Simulation summary

| Compound | Space group | Case | Theory | Remark | Result | measured |
|---|---|---|---|---|---|---|
| SnHgAg₂Te₂Se₂(111̄) surface | C2 | - | r2SCAN+rVV10 | perhaps lowered by a distortion | surface energy σ 0.34 J/m² | - |
| Ti₁₀SrK₂O₂₂(110) surface | Cm | - | r²SCAN | - | surface energy σ 0.92 J/m² | - |
| Mg₃CuO₄ | Pm3̄m | - | HSE06 | - | calculated electronic band gap 0.66 eV | - |
| Ru₃ZrC | Pm3̄m | - | GGA-PBEsol | - | resistivity of a square wire of width 8 nm at 300 K, including spin-orbit coupling 34.5 μΩ cm | - |
| Cu₂Y₂Se | R3̄m | - | HSE06 | - | volumetric mass density 5.99 g/cm^3; decomposition energy (negative if stable) 32 meV/atom | - |
| SnIr₂Y₂ | C2/c | - | r2SCAN+rVV10, harmonic | - | r2SCAN minimum phonon frequency ω_min over cell-doubling modes (< 0 if imaginary) 35 cm^-1; ω_max(Γ) (r2SCAN, no LO-TO splitting) 198 cm^-1; min. optical phonon freq. at Γ (DFT-r2SCAN, neg. if imag.) 67 cm^-1; centre of gravity of the r²SCAN vibrational density of states 121 cm^-1; zero-point vibrational energy (ZPVE) from the r2SCAN meta-GGA 22.5 meV/atom; r2SCAN ratio of the top to the bottom of the first phonon gap (1 if gapless) 1.04 | - |
| MoDyC₂ | Pnma | - | GGA-PBEsol | - | volumetric mass density 9.28 g/cm^3; decomposition energy (negative if stable) 30 meV/atom; density of states at the Fermi level 0.38 per eV per atom | - |
| Ta₂InBiO₈ | P2/c | - | r2SCAN+rVV10 | - | incompressibility 168 GPa | - |
| BaTe₃O₇ | P2₁/c | - | HSE06 | - | volume 16.9 A^3/atom | volume 16.41 Å³/atom (293 K, diffraction) |
| ScBiCa₂O₆ | P2₁/c | - | HSE06 | - | calculated electronic band gap 3.73 eV | - |
| Au₂Pt₂Mg₇ | Imm2 | - | r²SCAN | - | formation enthalpy -0.64 eV atom⁻¹ | - |
| TiZrAs₂ | P3̄m1 | - | r²SCAN | - | volumetric mass density 6.22 g/cm^3; decomposition energy (negative if stable) 44 meV/atom; energy of cohesion 5.17 eV atom⁻¹; density of states at the Fermi level 0.69 per eV per atom | - |
| Sn₂In₂Rb | I4/mmm | - | r2SCAN+rVV10 | - | formation enthalpy -0.24 eV atom⁻¹ | - |
| BiMg₃Li₄ | Im3̄m | - | r2SCAN+rVV10 | - | incompressibility 30 GPa | - |
| Ba₅Sb₂O₂ | P4/mmm | - | r2SCAN+rVV10 | - | lowest zone-center optical phonon frequency 45 cm^-1; maximum phonon frequency ω_max at Γ (with NAC) 359 cm^-1 | - |
| Sc₅AgS₈ | F4̄3m | - | TASK | - | calculated difference between the minimum direct gap and the fundamental gap with the TASK functional 0.00 eV | - |
| Hg₂BaO₃(101) surface | Immm | - | r²SCAN | perhaps lowered by a distortion | surface energy σ 0.12 J/m² | - |
| Cu3TaTe2S2 | Cmm2 | - | r2SCAN+rVV10 | - | r2SCAN-BTE κl ∥ a at 300 K 5.79 W/m·K; b-axis κl at T = 300 K obtained by solving the BTE with the r²SCAN functional 5.56 W/m·K; lattice thermal conductivity along the c axis at 300 K (BTE, r2SCAN) 4.93 W/m·K; cutoff MFP giving half of the total lattice thermal conductivity at 300 K by the BTE with the r2SCAN meta-GGA 80.8 nm; isotopically pure average lattice thermal conductivity at 300 K (r2SCAN, BTE) 5.51 W/m·K; Γ_4ph/Γ_total of heat-carrying phonons at 300 K (r2SCAN, BTE) 9.9 % | - |
| Mg4Ta6O19 | I23 | - | r2SCAN+rVV10 | - | volume 11.8 A^3/atom | - |
| Cu₄SrSi₃(103) surface | P4/mmm | - | r²SCAN | - | surface energy σ 1.03 J/m² | - |
| CuPd₄ | I4/m | - | r²SCAN | - | largest site-resolved magnetic moment 0.31 Bohr magnetons; Js 0.20 T; absolute spin polarisation at the Fermi level 59 %; energy by which FM order is favored over the best competing order 8 meV per magnetic atom | - |
| Ga₂Sc₅O₂ | Imma | - | r2SCAN with the coupling to phonons | - | r2SCAN electronic specific heat coefficient γ, including any spin-orbit correction 14.32 mJ/(mol K²) | - |
| Pd₃Ca₂O₈ | C2/m | - | r2SCAN+U | - | formation enthalpy -1.52 eV atom⁻¹ | - |
| Ti₄BN₂ | Cmcm | - | r²SCAN | - | incompressibility 232 GPa | - |
| HgY | Pm3̄m | - | phonons alone in r2SCAN, at 300 K | - | electron MFP at 300 K from r²SCAN 4.6 nm | - |
| CdSbSe₂Cl(100) surface | Pnma | - | r2SCAN+rVV10 | - | surface energy σ 0.35 J/m² | - |
| BaY2S4 | Pnma | - | evGW0 from r2SCAN | - | Eg^dir (evGW₀) 3.49 eV | - |
| NbVGeC | P63mc | spin-orbit: if heavy | r²SCAN | - | r2SCAN square-wire resistivity ρ (w = 8 nm, T = 300 K, any SOC correction included) 49.7 μΩ cm | - |
| In₃ZnAsSe₄ | P1 | - | r2SCAN's bands fitted to HSE06's (with spin-orbit coupling) | - | HSE06+SOC band gap of the bands used 1.56 eV | - |
| TlKGeS₃ | C2/m | - | r2SCAN+rVV10, averaged at 300 K | - | average hole effective mass 1.12 mₑ | - |
| Cu2Te3 | Pmma | - | r²SCAN | - | net magnetization 0.00 μB per atom | - |
| GdCaSb | I4/mmm | - | Meep, on r2SCAN | - | contrast of the reticle's dense line/space pattern 93.1 %; two-pitch best-focus delta of the mask 10.6 nm | - |